Calculated properties

compound & space group & case & measured & functional & remark & result \\
\hline
trigonal K$_{2}$RhO$_{2}$F & P-3m1 & - & - & WC & - & calculated band gap 1.3 eV \\
monoclinic Ir$_{3}$Al$_{5}$ & P2/m & - & - & MS-PBEl & - & calculated band gap 0.0 eV \\
tetragonal B$_{2}$NP & P-4m2 & at a pressure of 8 GPa & - & HSE06 & - & calculated min. direct gap 1.238 eV \\
Sc4Co & I4/m & +1% biaxial strain in the (100) plane & - & MS0 & - & DOS near E$_{F}$ (about ±0.2 eV) 1.104 states/eV per atom \\
CaMgPt2O6 & R3 & - & - & PBEsol & without LO-TO splitting & highest Γ-point phonon frequency 611 cm^-1 \\
monoclinic In$_{3}$Ga$_{2}$P$_{2}$As$_{3}$ & C2 & - & - & PET-MAD-S 1.6 (machine-learned potential) & - & B$_{0}$ 62 GPa \\
Cu3Au-type Mn$_{3}$Ge & - & -1% (001) biaxial strain & - & HSEsol & doubtful & cell volume per atom 16 A^3/atom \\
Cd3SSe2 & P3m1 & - & - & PBEsol & without LO-TO splitting & highest Γ-point phonon frequency 286 cm^-1 \\
B20 ruthenium monosilicide & - & - & a = 4.701 Å (powder), density = 8.3 g/cm³ (cubic, T^4) & HSE06 & - & unit cell dimension a 4.684 Å; crystal density 8.350 g/cm³; average nearest-neighbour interatomic distance 2.362 Å; minimum distance from Si to its nearest neighbors 2.362 Å; longest center-to-vertex distance in the Si coordination polyhedron 2.911 Å \\
triclinic copper(II) metavanadate & P-1 & - & ordered moment = 0.7 μB (triclinic, for Cu, 0 K, powder neutron diffraction with NMR extrapolation) & M05 & - & largest local spin magnetic moment μ$_{spin}$ 0.694 μ_B \\
SrHfPdAs2 (strontium hafnium palladium arsenide) & No. 119 & using the SrHfNiAs2 cell parameters & - & r²SCAN & - & lowest q = 0 optical phonon frequency ν$_{opt}$ (minus sign if imaginary) 78.05 cm^-1 \\
PtPbBiO6 & P312 & - & - & r2SCAN+rVV10 & - & DOS near E$_{F}$ (about ±0.2 eV) 0.307 states/eV per atom \\
orthorhombic mercury(II) selenide & Pnma & -0.75% (100) biaxial strain & unstrained HgSe (F-43m): volume = 28.15 Å³/atom (diffraction) & HSE06+D3(BJ) & - & cell volume per atom 26 A^3/atom \\
rhombohedral YMgNS & R-3m & - & - & rVV10 & - & lowest q = 0 optical phonon frequency ν$_{opt}$ (minus sign if imaginary) 50.33 cm^-1 \\
tetragonal ordered Ga$_{0.5}$Al$_{0.5}$N & P4/mmm & +2% (100) biaxial strain & - & HSE06 & - & calculated band gap 2.2 eV \\
ScSiSe3 & R-3 & - & - & mTASK & - & electron band mass 0.82 m_e \\